First-principles data

With rVV10, we obtain for Pd2Te2SeS in P3m1 a volume of 23 Å³ per atom.
With r²SCAN, we obtain for a (10-10) slab of La3RhAg2In3 in P-62m (6.5 Å slab) a surface energy of 0.9 J/m².
Calculations on As_Si in GdMnSi in P4/nmm (1 out of 8) with GGA-PBEsol yield a substitution energy of -0.6 eV.
Calculations on LiCdInSe3 in P1 with TPSSh yield a volume of 27 Å³ per atom.
With SG4, we obtain for Y2Ag2Ga3 in C2/m a density of states within about 0.4 eV of the Fermi level of 0.468 states/eV per atom.
Calculations on a (11-20) slab of Pb2SnS2Se in P-3m1 (8.4 Å slab) with HISS yield an electron affinity of 3.3 eV.
With r²SCAN, we obtain for N_Sb in indium antimonide (1 out of 16) a mean distance from the doped site to its 4 nearest neighbours of 2.257 Å.
Calculations on Al_Ga in Zr4ZnGa in I422 (1 out of 4) with OFR2 (remark: doubtful: it includes the strain energy of another functional's geometry) yield a substitution energy of 0.4 eV.
With PBEsol+DMFT, we obtain for a (010) slab of Y2Rh2In in Immm (8.7 Å slab) a largest lasting moment of a d shell in the paramagnet of 0.052 μB, a largest instantaneous moment of a d shell of 1.192 μB and a mass enhancement of the quasiparticles of 1.040.
Calculations on Cu3AgCd2Sn2Se8 in C2 with GGA-PBEsol yield a volume of 25 Å³ per atom.
With GGA-PBEsol, we obtain for Ge_I (site 2 of 4) in NaAuI4O12 in P1 (1 out of 8) a calculated gap between filled and empty levels of 0.197 eV.
With HSE, we obtain for a (11-20) slab of In3AlP4 in R-3m (7.6 Å slab) (remark: doubtful: it includes the strain energy of another functional's geometry) a surface energy of 0.5 J/m².
In the lab, Fe3Ga (Fm-3m) shows an ordered moment of 1.7 μB (for Fe). Calculations on D03 Fe3Ga with HSE yield a largest spin moment on one atom of 3.211 μB.
Calculations on MgCd3Se3Te in P3m1 with HSE yield a lattice constant a of 4.393 Å, a lattice constant c of 14.32 Å, a density of 5.035 g/cm³, a mean distance to the nearest neighbour of 2.671 Å and a shortest distance between two atoms of 2.631 Å.
Calculations on a (010) slab of Cu2SiTe3 in Cc (18.7 Å slab) with HISS yield a calculated band gap of 0.5 eV.
Calculations on ZrAgAl in P-6m2 with HSE yield a calculated band gap of 0.0 eV.
Calculations on Au_Ge in argutite (germanium dioxide) (1 out of 16) with LDA yield a net spin moment of the cell of 0.999 μB and a largest spin moment on one atom of 0.425 μB.
With HSE, we obtain for Rh4ScSn7 in Immm (near configuration) a density of states within about 0.4 eV of the Fermi level of 0.319 states/eV per atom.
Calculations on MgCr5Se8 in F-43m with OFR2 yield a net moment of 1.1 μB per atom.
With optB88-vdW, we obtain for a sheet of platinum diselenide in R-3m (3-layer-thick film) an electron affinity of 4.7 eV.
With RS-DDH, we obtain for Mn_In (site 1 of 2) in c-indium oxide (1 out of 16) a calculated gap between filled and empty levels of 2.298 eV, a net spin moment of the cell of 4 μB and a largest spin moment on one atom of 3.597 μB.
With MN15, we obtain for CuAgZnZrSe4 in C2 a calculated band gap of 3.4 eV.
Calculations on CaTi2Ga4 in I4/mmm with WC yield a density of states within about 0.4 eV of the Fermi level of 0.788 states/eV per atom.
With GGA-PBEsol, we obtain for a (110) film of WMoPt4 (thickness ≈ 8 Å, Fe substituted for the outermost Mo) a calculated band gap of 0.0 eV.
Calculations on MgCdSc3Ag in I4/mmm with GGA-PBEsol yield a bulk modulus of 71 GPa.
With r²SCAN+SOC, we obtain for Va_Pt^{0} in Ba2PtSi in R3m (calculated in a cell of 28 atoms) a density of states within about 0.4 eV of the Fermi level of 0.751 states/eV per atom.
Calculations on Zr5TiC6 in C2/m with GGA-PBEsol yield an energy of formation of -0.9 eV per atom.
Calculations on Ca2Y4Au4ZnAgIn6 in Imm2 with r²SCAN+SOC yield a volume of 23 Å³ per atom.
With EV93, we obtain for LiBeAs in P63mc a mean electronic relative permittivity of 10.80 and a long-wavelength refractive index (mean over directions) of 3.286.
With BEEF-vdW, we obtain for Li substituting for Cu (site 2 of 3) in Ca2MgCu4Ga3 in C222 (1 in 12) a substitution energy of 0.0 eV.
With HSE12s, we obtain for BaYAgSe3 in Cmcm a calculated smallest direct gap of 2.417 eV.
Calculations on a (100) slab of Tl2ZnF4 in I4/mmm (6.2 Å slab) with HISS yield a calculated band gap of 4.3 eV.